Calculated properties

- ordered Cd0.1875Zn0.8125O (Pmm2): PBE0 theoretical least direct gap 2.53 eV, density 5.93 g/cm³, energy above competing phases 30 meV/atom
- CuGaGeSiAs2P2 (P1): HSE06 theoretical least direct gap 1.31 eV, theoretical band gap with spin-orbit coupling 1.08 eV, density 4.56 g/cm³, energy above competing phases 14 meV/atom
- RaNiO3 (Pnma): r²SCAN+U theoretical least direct gap 0.24 eV
- AuIrS2 (R-3m): HSE06 theoretical least direct gap 2.56 eV, density 9.80 g/cm³
- InGa3N4 (Pmn21): HSE06 theoretical least direct gap 2.38 eV, density 6.42 g/cm³, energy above competing phases 37 meV/atom; vs expt.: InGa3N4 (alloy, P63mc): band gap 2.55 eV (film, 105 nm, 295 K, optical transmission)
- Ag2CuTaSe4 (P-42m): HSE06 theoretical least direct gap 2.92 eV
- tetraarsenic trisulfide (R3): r²SCAN+rVV10 theoretical least direct gap 2.36 eV
- Ba2OsH6 (Fm-3m): r2SCAN theoretical least direct gap 2.54 eV
- BaZn2P2 (P-3m1): HSE06 theoretical least direct gap 1.61 eV
- Ba8PtHf7O24 (P-3m1): HSE06 theoretical least direct gap 4.43 eV, theoretical band gap with spin-orbit coupling 4.36 eV
- In6IrO12 (R-3): HSE06 theoretical least direct gap 1.91 eV, theoretical band gap with spin-orbit coupling 1.71 eV
- Fe8Al18Si5 (R-3): r2SCAN theoretical least direct gap 0.42 eV
- LaAlN2 (P3_121): HSE06 theoretical least direct gap 3.96 eV, theoretical band gap with spin-orbit coupling 3.63 eV, density 5.55 g/cm³, energy above competing phases -7 meV/atom
- KNbTe2 (P6_3/mmc): HSE06 theoretical least direct gap 1.07 eV
- FeRuSi2 (P21): HSE06 theoretical least direct gap 0.57 eV
- AgHgGaTe3 (Cm): HSE06 theoretical least direct gap 0.34 eV
- Sr2AuO3 (C2/m): HSE06 theoretical least direct gap 2.38 eV, theoretical band gap with spin-orbit coupling 2.20 eV
- Cs4Ta2S11 (Pca2_1): HSE06 theoretical least direct gap 2.66 eV
- CsIn(TeO3)BrCl (P-1): HSE06 theoretical least direct gap 4.67 eV, theoretical band gap with spin-orbit coupling 4.36 eV, density 4.22 g/cm³, energy above competing phases 37 meV/atom
- RbGaSnTe4 (P4/nbm): r²SCAN+rVV10 theoretical least direct gap 0.76 eV
- rhombohedral arsenic tritelluride: HSE06 theoretical least direct gap 0.41 eV; vs expt.: As2Te3 (C2/m): band gap 1.0 eV (298 K)
- Mg7Si2Bi2 (Fd-3m): HSE06 theoretical least direct gap 0.30 eV
- LiBaYMg2Ag2Sb4 (P2_1/m): HSE06 theoretical least direct gap 0.43 eV
- NOF3 (Cc): HSE06 theoretical least direct gap 7.64 eV
- RaLa4Si3O13 (P6_3): HSE06 theoretical least direct gap 6.44 eV
- Ca2La2Ag2Se3S3 (Pmn21): r2SCAN theoretical least direct gap 1.70 eV
- TiSnO3 (R3m): r²SCANh theoretical least direct gap 2.70 eV, density 5.69 g/cm³, energy above competing phases 133 meV/atom
- RuIr2ZnGa2Ge2 (Pnna): HSE06 theoretical least direct gap 0.10 eV
- CaSc2Se4 (P2/m): HSE06 theoretical least direct gap 1.53 eV
- gamma-BiBO: HSE06 theoretical least direct gap 4.95 eV
- ZnN2O2F4 (C2/m): HSE06 theoretical least direct gap 3.03 eV
- SiO2 (C2/c): HSE06 theoretical least direct gap 7.77 eV; vs expt.: SiO2 (P42/mnm): optical gap 8.75 eV (single crystal, 290 K, optical absorption threshold)